bismuth iridium iron oxide Bi2IrFeO6 (space group P4mm) by GGA-PBE -> density of states within about 0.2 eV of the Fermi energy 0.445 states/eV per atom, spin polarisation of the electronic states near the Fermi level -41.44 %, maximum spin magnetic moment on a single atom 3.668 μB
lead niobium oxide PbNbO3 (space group Pm-3m), fixed PbTiO3 cell by AM05 -> density of states within about 0.2 eV of the Fermi energy 0.355 states/eV per atom
cobalt hafnium silicide Co2HfSi2 (space group I4/mmm), uniaxial strain ε = +2.4% along [001] by GGA-PBEsol -> density of states within about 0.2 eV of the Fermi energy 0.463 states/eV per atom, elastic strain energy 6.244 meV/atom, σ_uniaxial (tensile > 0) 6.610 GPa
intermetallic LuAu2In (space group Fm-3m) by r²SCAN -> density of states within about 0.2 eV of the Fermi energy 0.383 states/eV per atom, average Fermi velocity 9.428 10⁵ m/s
zirconium cobalt silicide ZrCoSi4 (space group Amm2), fixed ZrPtSi4 cell by GGA-PBE -> density of states within about 0.2 eV of the Fermi energy 0.612 states/eV per atom
Ag3Cu2NiSn2 (space group Amm2) by GGA-PBEsol -> density of states within about 0.2 eV of the Fermi energy 0.413 states/eV per atom
tin cadmium selenide SnCd2Se3 (space group I4/mmm), +1.2% (100) biaxial strain by GGA-PBE -> density of states within about 0.2 eV of the Fermi energy 0.193 states/eV per atom, elastic strain energy 1.916 meV/atom, average in-plane normal stress (+ tensile, − compressive) 1.071 GPa
Ru2FeSn (space group Fm-3m) by GGA-PBEsol -> density of states within about 0.2 eV of the Fermi energy 0.654 states/eV per atom, average Fermi velocity 3.414 10⁵ m/s, spin polarisation of the electronic states near the Fermi level 56.62 %, shear modulus (VRH average) 95.59 GPa, polycrystalline Young's modulus (Hill) 251.1 GPa, elastic stiffness constant C11 319.7 GPa
HfZr2Nb2N5 (space group R3m) by r²SCAN+SOC -> density of states within about 0.2 eV of the Fermi energy 0.340 states/eV per atom
tantalum tungsten nitride Ta3W3N4 (space group P4mm) by GGA-PBE -> density of states within about 0.2 eV of the Fermi energy 0.282 states/eV per atom
KBiRu2O6 (space group Imm2), -4.5% uniaxial strain along [001] by rSCAN -> density of states within about 0.2 eV of the Fermi energy 0.268 states/eV per atom, spin polarisation of the electronic states near the Fermi level -98.31 %, maximum spin magnetic moment on a single atom 1.408 μB
intermetallic PtIr2Al6 (space group Pmmm), -1% (001) biaxial strain by r²SCAN -> density of states within about 0.2 eV of the Fermi energy 0.350 states/eV per atom
Ni4Si3Ge (space group Pm) by r²SCAN -> density of states within about 0.2 eV of the Fermi energy 0.277 states/eV per atom
intermetallic IrPtAl2 (space group P4/mmm), +3% (001) biaxial strain by revTPSS -> density of states within about 0.2 eV of the Fermi energy 0.293 states/eV per atom
ruthenium nickel silicide RuNi3Si2 (space group P-3m1) by r²SCAN+rVV10 (remark: doubtful: the average over energy may be far from the value at the Fermi level itself, and can even change the other way) -> density of states within about 0.2 eV of the Fermi energy 0.573 states/eV per atom
AuSe3 (space group P4/mmm) by GGA-PBE -> density of states within about 0.2 eV of the Fermi energy 0.441 states/eV per atom, average Fermi velocity 11.21 10⁵ m/s
niobium carbide Nb2C (space group P-3m1) by GGA-PBEsol -> density of states within about 0.2 eV of the Fermi energy 0.484 states/eV per atom, average Fermi velocity 2.996 10⁵ m/s
BaNa2NBr (space group P4/mmm), (110) in-plane biaxial strain of +3%, no out-of-plane cell relaxation by GGA-PBEsol -> density of states within about 0.2 eV of the Fermi energy 0.306 states/eV per atom, elastic strain energy 9.334 meV/atom, average in-plane normal stress (+ tensile, − compressive) 1.966 GPa
fcc Co by GGA-PBE -> density of states within about 0.2 eV of the Fermi energy 1.140 states/eV per atom, average Fermi velocity 3.800 10⁵ m/s, spin polarisation of the electronic states near the Fermi level -73.67 %, maximum spin magnetic moment on a single atom 1.697 μB [lab value: Co (cubic close-packed (fcc), nanocrystalline, Fm-3m): ordered moment 1.8 μB (film, 21.6 nm, for Co, 300 K, SQUID magnetometry)]
MoGeSi (space group I4mm), uniaxial strain ε = +3% along [110] by GGA-PBEsol (remark: doubtful) -> density of states within about 0.2 eV of the Fermi energy 0.130 states/eV per atom
copper cadmium tin oxide Cu2CdSnO4 (space group P-3m1), +1.5% (0001) biaxial strain by r²SCAN -> density of states within about 0.2 eV of the Fermi energy 0.351 states/eV per atom, spin polarisation of the electronic states near the Fermi level -66.41 %, maximum spin magnetic moment on a single atom 0.180 μB, elastic strain energy 2.613 meV/atom, average in-plane normal stress (+ tensile, − compressive) 1.897 GPa
AgCuCoSn (space group Pmm2) by GGA-PBE -> density of states within about 0.2 eV of the Fermi energy 0.443 states/eV per atom
Bi-I, under +4.5% shear between [1-100] and [0001] by GGA-PBEsol (remark: doubtful: the k-mesh, or the interpolation on it, may be too coarse) -> density of states within about 0.2 eV of the Fermi energy 0.070 states/eV per atom
intermetallic Zr2V3W4Mo (space group Cmm2) by LAK -> density of states within about 0.2 eV of the Fermi energy 0.927 states/eV per atom
niobium zirconium oxide NbZr2O6 (space group Immm) by GGA-PBE -> density of states within about 0.2 eV of the Fermi energy 0.658 states/eV per atom
intermetallic TiMo6Al (space group Pm-3) by LAK -> density of states within about 0.2 eV of the Fermi energy 0.691 states/eV per atom
intermetallic W7Mo (space group P-4m2), uniaxial strain ε = -2% along [110] by GGA-PBEsol (remark: doubtful) -> density of states within about 0.2 eV of the Fermi energy 0.411 states/eV per atom
ReWSe3Te (space group P3m1) by LDA+SOC -> density of states within about 0.2 eV of the Fermi energy 0.410 states/eV per atom
zirconium titanium nitride ZrTiN2 (space group P-3m1) by SCAN -> density of states within about 0.2 eV of the Fermi energy 0.382 states/eV per atom
tantalum vanadium selenide TaVSe5 (space group I4mm), external pressure of 1.5 GPa by GGA-PBEsol -> density of states within about 0.2 eV of the Fermi energy 0.639 states/eV per atom
Si9C (space group Cm) by GGA-PBE -> density of states within about 0.2 eV of the Fermi energy 0.035 states/eV per atom
chromium vanadium sulfide CrVS4 (space group P-6m2), under +2.25% shear between [11-20] and [0001] by PBE+D3(BJ) -> density of states within about 0.2 eV of the Fermi energy 0.356 states/eV per atom, spin polarisation of the electronic states near the Fermi level -22.54 %, maximum spin magnetic moment on a single atom 0.573 μB, elastic strain energy 0.436 meV/atom, shearing stress 0.382 GPa